With PBEsol+DMFT at 600 K, paramagnetic, we obtain for tantalum niobium oxide (TaNb2O3) in P4/mmm, #123 (double counting: following, kelvin: 600) a paramagnet's gap by DMFT of 0.0 eV, a mass enhancement by DMFT of 1.1, an electronic heat capacity coefficient γ by DMFT, per formula unit of 6.8 mJ/(mol K²), a paramagnet's largest lasting local moment along one axis by DMFT of 0.1 μB and a largest instantaneous local moment along one axis by DMFT of 1.58 μB.

Calculations on SrCrO3 (strontium chromite) in P4/mmm, #123 (double counting: following, kelvin: 600) with PBEsol+DMFT at 600 K, paramagnetic yield a paramagnet's gap by DMFT of 0.0 eV, a mass enhancement by DMFT of 3.4, an electronic heat capacity coefficient γ by DMFT, per formula unit of 27.7 mJ/(mol K²), a paramagnet's largest lasting local moment along one axis by DMFT of 1.7 μB and a largest instantaneous local moment along one axis by DMFT of 2.28 μB.

With PBEsol+DMFT at 600 K, paramagnetic, we obtain for LaMnO3 in R-3c (double counting: following, kelvin: 600) a paramagnet's gap by DMFT of 0.0 eV, a paramagnet's largest lasting local moment along one axis by DMFT of 3.9 μB and a largest instantaneous local moment along one axis by DMFT of 3.99 μB. In the lab, LaMnO3 (orthorhombic perovskite, Pnma) shows a band gap of 1.3 eV.

With PBEsol+DMFT at 600 K with a fixed double counting, paramagnetic, we obtain for ThMn2Al3 in P6/mmm (double counting: fixed, kelvin: 600) a paramagnet's gap by DMFT of 0.0 eV, a paramagnet's largest lasting local moment along one axis by DMFT of 2.7 μB and a largest instantaneous local moment along one axis by DMFT of 3.10 μB.